First-principles data

## LaAu₂Zn₂ in I4/mmm
HSE06 results
computed energy gap: 0.00 eV

## PtPd₂Te₆ in R-3, (11-20) slab, slab thickness = 10.5 Å
LDA results
computed energy gap: 0.00 eV

## CrSi in P4/nmm, (101) surface, 10.3 Å film
HISS results
computed energy gap: 0.00 eV
measured: bulk CrSi (P213): band gap 0 eV (metallic, no gap)

## CrCo₃ in I4/mmm, (100) slab, slab thickness = 3.5 Å
HSE03 results
computed energy gap: 0.00 eV

## SrAuBi in P6₃mc, (11-20) slab, slab thickness = 7.2 Å
mTASK results
computed energy gap: 0.42 eV

## Pb₃SnS₄ in R-3m, (10-10) slab, slab thickness = 3.6 Å
r²SCAN results
computed energy gap: 0.97 eV

## Sc2CoAl4Ge2 in I4/mmm, (100) surface, 6.0 Å film
HSE06 results
computed energy gap: 0.00 eV

## BaCu₂Se₂ in P-3m1, (11-20) slab, slab thickness = 4.2 Å
HISS+SOC results
computed energy gap: 2.35 eV
measured: bulk BaCu2Se2 (Pnma): band gap 1.63 eV (diffuse reflectance)